Simulation summary

CaCuGa₆ in P4/mmm, No. 123 by GGA-PBEsol (remark: without LO-TO splitting) -> highest phonon wavenumber at q = 0 (without LO–TO splitting) 261 cm-1
tellurobismuthite (bismuth(III) telluride), under uniaxial strain of +3% in the [11-20] direction, other dimensions fixed by HSE06+D3(BJ) (remark: without LO-TO splitting) -> highest phonon wavenumber at q = 0 (without LO–TO splitting) 149 cm-1; vs measured: unstrained Bi2Te3 (rhombohedral, R-3m): highest zone-centre phonon 133 cm⁻¹ (300 K, Raman)
ZrSnPtS₆ in P3m1, No. 156 by rVV10 (remark: without LO-TO splitting) -> highest phonon wavenumber at q = 0 (without LO–TO splitting) 339 cm-1
MoN (molybdenum mononitride) in P6₃/mmc, No. 194, +0.5% [0001] uniaxial strain by MACE-MPA-0 (machine-learned potential) (remark: without LO-TO splitting) -> highest phonon wavenumber at q = 0 (without LO–TO splitting) 616 cm-1
K2GaO2F in P-3m1 by r²SCAN (remark: without LO-TO splitting) -> highest phonon wavenumber at q = 0 (without LO–TO splitting) 543 cm-1
La₃YAs₄ in Cmmm, No. 65, at the lattice parameters of La₃YSb₄ by HSE (remark: without LO-TO splitting) -> highest phonon wavenumber at q = 0 (without LO–TO splitting) 153 cm-1
TaNbN2 in Cmc21 by GGA-PBEsol (remark: without LO-TO splitting) -> highest phonon wavenumber at q = 0 (without LO–TO splitting) 583 cm-1
Li₂GeSe₃ in Imm2, No. 44 by GGA-PBEsol (remark: without LO-TO splitting) -> highest phonon wavenumber at q = 0 (without LO–TO splitting) 364 cm-1